Calculated properties

At the HSE level, a (100)-cut slab of intermetallic Ag5Al3 (about 9 Å thick ({103} on the underlying tetragonal axes)) shows a density of states N(E) averaged over approximately EF ± 0.2 eV of 0.277 states/eV per atom.
According to HSE, Ba_i× in triclinic barium bismuth selenide (BaBiSe3) in P-1 (30-atom cell) has a calculated largest energy gap near the Fermi level of 0.849 eV and a calculated highest occupied to lowest unoccupied eigenvalue gap of 0.849 eV. As measured, undoped BaBiSe3 (orthorhombic BaBiSe3 type, P212121) has a band gap of 0.9 eV (powder, 300 K, diffuse reflectance).
According to GGA-PBEsol, SnSiGe2 in P3m1 has a density of states N(E) averaged over approximately EF ± 0.4 eV of 0.106 states/eV per atom.
According to r²SCAN, Nb_Si in hexagonal silicon(IV) oxide (SiO2) in P6322 (1 in 12) has a cell parameter a of 5.106 Å, a cell parameter along the c axis of 8.701 Å and a change in average atomic volume of 4.407 %.
According to DD-PBE0, monoclinic Sr3SeTe2 in C2/m has a calculated largest energy gap near the Fermi level of 2.748 eV and a calculated highest occupied to lowest unoccupied eigenvalue gap of 2.748 eV.
At the DFT-LDA level, Zr substituting for Sr in SrCuAl2 in R-3m (1 in 8) shows a ΔE_sub of 0.6 eV.
At the GGA-PBEsol level, rhombohedral intermetallic MnFe2Ni2 in R-3m shows a volume per atom of 11 Å³/atom.
According to r²SCAN, cubic intermetallic TiCrIrZn in F-43m has a formation energy per atom of -0.5 eV/atom.
At the r²SCAN level, Sn substituting for Ga (site 1 of 2) in Mg3Ga2Si3N8 in P-4 (1 in 4) shows a ΔE_sub of 3.5 eV.
At the GGA-PBEsol level, Be2Sn2PAs3 in C2 shows a volume per atom of 21 Å³/atom.
According to r2SCAN+rVV10, the (101) facet of tetragonal intermetallic Ta5Fe in P4/mmm (6.0 Å film) has a density of states N(E) averaged over approximately EF ± 0.2 eV of 0.956 states/eV per atom, a near-EF spin polarization of -8.05 % and a highest spin magnetic moment among all atomic sites of 2.292 μB.
At the r2SCAN+rVV10 level, Zr substituting for Hf (site 3 of 4) in Hf4SnS7Se3 in P3m1 (1 in 12) shows a ΔE_sub of 0.0 eV.